CCl3F3Ge (C2/m), +3% [100] uniaxial strain
functional: rVV10
cell volume per atom: 22 Å3/atom

RuCo2Ni2Si10 (R3m), 6 GPa
functional: PBEsol
cell volume per atom: 13 Å3/atom

PdPtSi2 (P4mm), -1% uniaxial strain along [100]
functional: HSE06
cell volume per atom: 14 Å3/atom

NbIr2Al5 (I4/mmm)
functional: HSE06
cell volume per atom: 15 Å3/atom

Si3Mo2C2N3 (R3m), 16 GPa
functional: PBEsol
cell volume per atom: 8 Å3/atom

Zr2NbB4 (Immm)
functional: PET-OMat-S (machine-learned potential)
cell volume per atom: 12 Å3/atom

Co4AgNiAl2 (Cmmm)
functional: MACE-MPA-0 (machine-learned potential)
cell volume per atom: 12 Å3/atom

Pb2Mg2SSe3 (P4mm), 6 GPa
functional: PBEsol
cell volume per atom: 22 Å3/atom

NbW3S3Se5 (P3m1), +2% (0001) biaxial strain
functional: r2SCAN+D3(BJ)
cell volume per atom: 20 Å3/atom

CaBaTi2O6 (P4mm)
functional: PBEsol
cell volume per atom: 12 Å3/atom

YIr2B2 (Fddd)
functional: PBEsol
cell volume per atom: 14 Å3/atom
experiment: volume = 14.40 Å³/atom (diffraction)

InAlSb2 (R3m)
functional: rev-vdW-DF2
cell volume per atom: 33 Å3/atom

Ti3AuIn2 (P4/mmm)
functional: TPSS
cell volume per atom: 18 Å3/atom

RhAu8 (I4/mmm), -1.5% [001] uniaxial strain
functional: r2SCAN
cell volume per atom: 17 Å3/atom

Zr8Mo (I4/mmm)
functional: MACE-MPA-0 (machine-learned potential)
cell volume per atom: 23 Å3/atom

CuGe2P3 (Imm2)
functional: LDA
cell volume per atom: 18 Å3/atom

Ta2Ru5Co (P4/mmm), +3% (100) biaxial strain
functional: PET-OMat-S (machine-learned potential)
cell volume per atom: 15 Å3/atom

Ni5PtAl2 (I4/mmm)
functional: r2SCAN
cell volume per atom: 12 Å3/atom

NiPd2Fe (P4/mmm), +1% (001) biaxial strain
functional: r2SCAN
cell volume per atom: 13 Å3/atom

NaCl-type NpBi
functional: optB88-vdW
cell volume per atom: 33 Å3/atom

AuZn2Pb (P4/mmm)
functional: r2SCAN
cell volume per atom: 20 Å3/atom

Pd9InSn2 (P4/mmm)
functional: SevenNet-0 (machine-learned potential)
cell volume per atom: 17 Å3/atom

BaMgAg2Nb2O8 (P-3)
functional: r2SCAN
cell volume per atom: 15 Å3/atom

AuCuIn2Pb4 (P3m1)
functional: r2SCAN
cell volume per atom: 27 Å3/atom